DFT results

NiCo4Ru3 (Amm2, orthorhombic), using the Fe3Co4Ni cell parameters; PBEsol; net magnetic moment μ 0.54 μ_B/atom
AuMn2 (Cmcm, orthorhombic); PBEsol; atomic volume 14.3 A^3/atom; vs experiment: AuMn2 (I4/mmm): volume 15.76 Å³/atom (diffraction)
GePbC2 (P-6m2); LDA; elastic tensor component C33 31.46 GPa; elastic tensor component C44 13.79 GPa; ν (Hill average) 0.276
SbAlO3 (P4mm, tetragonal); LDA; atomic volume 11.1 A^3/atom
MoSSe, two-dimensional structure, biaxial strain ε∥ = +2%; PBE0@PBE; theoretical lowest direct bandgap 2.600 eV
ordered In0.25Ga0.25Al0.5N (P3m1, trigonal), +1% uniaxial deformation along [1-100]; GW (G0W0 from PBEsol); theoretical lowest direct bandgap 2.297 eV
MnNbSn2 (P21); PBE (remark: doubtful: it includes the strain energy of another functional's geometry); ΔHf 0.06 eV atom⁻¹
CrTiC (R3m, rhombohedral); MACE-MPA-0 (machine-learned potential) (remark: without LO-TO splitting); highest phonon wavenumber at q = 0 (without LO–TO splitting) 519 cm-1